Computed values

Gd3Rb2TlS6 (C2/m) by PBEsol+U+SOC => largest spin moment on one atom 6.828 μB, largest orbital moment on one atom, in size 0.007 μB
NiCu3 (Pm-3m), lattice parameters set to NiPt3 values by HSE12s => largest spin moment on one atom 1.726 μB
Cs2KCuF6 double perovskite, (111)-plane biaxial strain: -2.4%, cell clamped out of plane by HSE06 => largest spin moment on one atom 1.304 μB, energy relative to the unstrained cell 5.818 meV/atom, mean in-plane stress, positive in tension -2.260 GPa
CaVO3 (R3c), lattice parameters set to CaNbO3 values by r²SCAN => largest spin moment on one atom 0.824 μB
CrMo (Fd-3m), on the lattice of VMo by HSE06 => largest spin moment on one atom 0.000 μB
Fr2RhF5 (P4/mmm) by r2SCAN-L => largest spin moment on one atom 0.000 μB
FeNi2Ge (Fm-3m) by PBEsol => largest spin moment on one atom 2.744 μB
BaFeSO6 (P312) by HSE06 => largest spin moment on one atom 1.919 μB
RbFeS2 (C2/c) by PBEsol+SOC => largest spin moment on one atom 2.988 μB, largest orbital moment on one atom, in size 0.036 μB [lab value: ordered moment = 1.8 μB (powder, for Fe, neutron diffraction)]
Rb2MoCl4Br2 (I4/mmm) by r2SCAN+SOC => largest spin moment on one atom 1.699 μB, largest orbital moment on one atom, in size 0.021 μB
GdScO2 (R-3m), at 12 GPa by MGGAC => largest spin moment on one atom 6.785 μB
NiAgC4N4 (Cmcm) by PBEsol+SOC => largest spin moment on one atom 0.499 μB, largest orbital moment on one atom, in size 0.034 μB
K2NaCuF6 (Fm-3m) by SCAN => largest spin moment on one atom 1.214 μB
Sr2Fe3O5 (Cmmm), lattice parameters set to Sr2Cu3O5 values by HSE06 (remark: doubtful: it relaxed to a cell whose proportions differ from the given one's by over 8%) => largest spin moment on one atom 3.504 μB
Ag2MnZrSe4 (Fmm2) by HISS => largest spin moment on one atom 4.610 μB
MnAlF5 (Immm), (100)-plane biaxial strain: +0.8% by r2SCAN+rVV10 => largest spin moment on one atom 4.376 μB, energy relative to the unstrained cell 1.173 meV/atom, mean in-plane stress, positive in tension 1.915 GPa [lab value: unstrained MnAlF5 (phase not stated): ordered moment = 4.05 μB (for Mn, 1.2 K)]